MgMoSe<sub>4</sub> (C2/c, no. 15) by rVV10 → volume 25.1 Å³/atom
Ta (Im-3m), +2.4% uniaxial strain along [111] by MS-PBEl → volume 17.9 Å³/atom; vs experiment: unstrained Ta (Im-3m): volume 18.06 Å³/atom (diffraction)